Ga2AlAs3 in P3m1 by DFT-PBEsol → computed max. energy gap near EF 0.671 eV, computed E_LUMO − E_HOMO 0.671 eV
Hf3Co2Si3 in Cmcm, Ti substituting for Hf (15-fold site), 8.33% Ti by DFT-PBEsol → DOS near EF (about ±0.4 eV) 0.731 states/eV per atom
Pb4TeSe3, sheet by rev-vdW-DF2 (remark: doubtful) → ionization potential 4.4 eV
yttrium niobium selenide YNbSe4 in P2/m, 2D sheet, layer number N = 1 by optB88-vdW → computed energy band gap 0.0 eV
Pt2GeSi(100) surface in Pmn21, thickness t = 7.3 Å by DFT-PBEsol → mean nearest-neighbour (NN) spacing 2.403 angstrom, slab thickness d between the centres of the outermost atoms 5.803 angstrom, min. internuclear distance 2.341 angstrom
Cu3Zn3P4 in P-43m by DFT-PBE → DOS near EF (about ±0.4 eV) 0.412 states/eV per atom
dhcp cobalt metal(0001) surface, thickness t = 9.9 Å by DFT-PBEsol → work function φ 5.1 eV; vs expt.: Co (hcp, P63/mmc): work function = 5.1 eV ((0001) face, 300 K, photoemission)
Mn-Ni-Al compound MnNiAl2 in P4/mmm by DFT-r2SCAN → magnetic moment per atom 0.7 Bohr magnetons per atom; vs expt.: Ni0.5Mn0.5Al (alloy, Pm-3m): saturation moment per atom = 0.385 μB (4 K, vibrating sample magnetometry)
Sr4CuCoN4 in C2/m, (100) surface, 18.6 Å film by DFT-r2SCAN → computed direct gap Eg,dir 0.212 eV
wilkmanite (trinickel tetraselenide) in C2/m by DFT-r2SCAN → min. internuclear distance 2.383 angstrom
indium gallium aluminum phosphide InGa3Al2P6 in P1 by GFN1-xTB (tight binding) → bulk modulus 71 GPa
Sc2AlIn3N6 in C2/m, (010) surface, 9.5 Å film by DFT-r2SCAN → CBM depth below vacuum 3.2 eV